DFT results

ordered Ga0.125Al0.875Sb (space group P3m1, no. 156)
functional: PET-OMAD-S (machine-learned potential)
remark: without LO-TO splitting
highest Γ-point phonon frequency: 319 cm⁻¹

ordered Li2Te0.5Se0.5S2 (space group C2/m, no. 12)
functional: PBEsol
theoretical Eg (direct): 1.378 eV

TiMoGeC3 (space group P3m1), on the lattice of TiMoSiC3
functional: PET-OMat-S (machine-learned potential)
softest optical mode frequency at q = 0 (negative if unstable): 45.08 cm⁻¹

lutetium oxyselenide (space group P-3m1, no. 164)
functional: r2SCAN+D3(BJ)
remark: doubtful: it includes the strain energy of another functional's geometry
formation enthalpy: -3.41 eV per atom

orthorhombic magnesium silicon nitride (space group Pna21, no. 33), uniaxially strained by +1.2% along [100]
functional: r2SCAN
remark: without LO-TO splitting
highest Γ-point phonon frequency: 966 cm⁻¹
observed: unstrained MgSiN2 (wurtzite-derived orthorhombic, Pna21): highest zone-centre phonon = 1026 cm⁻¹ (powder, Raman)

CdZn3Se3Te (space group R3m)
functional: PBEsol
electron band mass: 0.07 m₀

ZrSSe (space group P3m1, no. 156), +2% (0001) biaxial strain
functional: rev-vdW-DF2
theoretical Eg (direct): 1.143 eV

AlSrO3 (space group Pm-3m, no. 221), shear strain of +4.5% between the [110] and [001] directions
functional: CHGNet 0.3.0 (machine-learned potential)
softest optical mode frequency at q = 0 (negative if unstable): 155.5 cm⁻¹

ZnRuNb (space group P63/mmc, no. 194)
functional: HSE06
density of states within about 0.2 eV of the Fermi energy: 0.957 states/eV per atom

Cd5MgS6 (space group R3, no. 146)
functional: HISS+SOC
theoretical Eg (direct): 2.987 eV

ZnAg2La (space group R-3m, no. 166)
functional: PBEsol
directionally averaged resistivity–mean free path product: 11.52 10⁻¹⁶ Ω m²
basal-plane ρλ: 9.172 10⁻¹⁶ Ω m²
bulk resistivity × MFP, c direction: 23.54 10⁻¹⁶ Ω m²
νH: 0.340
polycrystalline longitudinal elastic wave velocity vl: 3.609 km/s
transverse elastic wave velocity in the polycrystal: 1.778 km/s

WRu2Pt (space group P4/mmm)
functional: PBEsol
density of states within about 0.2 eV of the Fermi energy: 0.482 states/eV per atom
mean Fermi velocity ⟨vF⟩: 5.415 10⁵ m/s
polycrystalline shear modulus in the Voigt-Reuss-Hill approximation: 210.4 GPa
E_VRH: 523.3 GPa
elastic stiffness coefficient c11: 563.0 GPa
elastic stiffness coefficient c12: 205.1 GPa

Li2NaSb (space group Fm-3m, no. 225)
functional: mBEEF
formation enthalpy: -0.66 eV per atom

ordered LiTe0.75S0.25 (space group P1, no. 1)
functional: r2SCAN
mh* (harmonic average over directions): 0.753 m₀
highest Γ-point phonon frequency of the simulation cell: 361.7 cm⁻¹
mixing energy relative to LiS and LiTe in the P-1 structure: 26.31 meV per atom

ThLi2GeSeS3 (space group Pm, no. 6)
functional: PBEsol
formation enthalpy: -1.26 eV per atom

TlK2CsF4 (space group Cm, no. 8)
functional: LDA
mh* (harmonic average over directions): 0.707 m₀
mixing energy relative to Cs3TlF4 and K3TlF4 in the R3m structure: 43.99 meV per atom

CdB (space group R-3m, no. 166)
functional: r2SCAN+rVV10
density of states within about 0.2 eV of the Fermi energy: 0.262 states/eV per atom
mean Fermi velocity ⟨vF⟩: 9.390 10⁵ m/s
polarization-averaged intraband plasma energy: 8.146 eV
in-plane Drude plasma frequency: 8.331 eV
free-carrier plasma energy in the c direction: 7.763 eV
directionally averaged resistivity–mean free path product: 9.293 10⁻¹⁶ Ω m²

Cu3AsS4 (space group P-43m, no. 215), at 0.5 GPa
functional: PBEsol
remark: without LO-TO splitting
highest Γ-point phonon frequency: 334 cm⁻¹

Zr3La (space group Cmmm, no. 65)
functional: r2SCAN
formation enthalpy: 0.20 eV per atom

Pt3Fe3Sb2As (space group P-6, no. 174), fixed Fe3Ni3Sb2As cell
functional: r2SCAN+rVV10
net spin moment: 0.85 μ_B/atom

Zn3CuCa2 (space group R-3m, no. 166)
functional: PBEsol
volume: 18.4 Å³/atom

CrMoW2 (space group Fm-3m, no. 225)
functional: HSEsol
theoretical Eg: 0.00 eV

ordered Mg0.5Cd0.5O (space group R-3m, no. 166), +2% (0001) biaxial strain
functional: rev-vdW-DF2
theoretical Eg (direct): 1.770 eV

double perovskite strontium aluminum tantalate, ε = +2.4% along [001], all other strain components zero
functional: HSE06
mean distance to the closest neighbouring atom: 2.100 Å
shortest center-to-vertex distance in the Al coordination polyhedron: 1.911 Å
longest Al bond length in the first coordination shell: 1.983 Å

BeCaAsH (space group P3m1, no. 156)
functional: MACE-MPA-0 (machine-learned potential)
formation enthalpy: -0.77 eV per atom

AlCdBa (space group I4/mmm, no. 139)
functional: r2SCAN+SOC
density of states within about 0.2 eV of the Fermi energy: 0.611 states/eV per atom

InPd2Mn (space group Fm-3m, no. 225)
functional: rVV10
formation enthalpy: -0.32 eV per atom

AgKO2 (space group C2/c, no. 15)
functional: HSEsol+SOC
softest optical mode frequency at q = 0 (negative if unstable): 100.6 cm⁻¹

fluorite-type Sn2Pt (space group Fm-3m, no. 225)
functional: LDA
elastic stiffness coefficient c44: 24.19 GPa
νH: 0.388
polycrystalline longitudinal elastic wave velocity vl: 3.734 km/s
transverse elastic wave velocity in the polycrystal: 1.600 km/s
Debye temperature ΘD from the average sound velocity: 192.0 K

Al3Ga2N3As2 (space group Imm2, no. 44)
functional: PBEsol
formation enthalpy: -0.51 eV per atom

Al2C3N6 (space group R-3c, no. 167)
functional: HSE06
remark: without LO-TO splitting
highest Γ-point phonon frequency: 2353 cm⁻¹

Mo2Ta (space group Cmme, no. 67)
functional: PBEsol
volume: 16.0 Å³/atom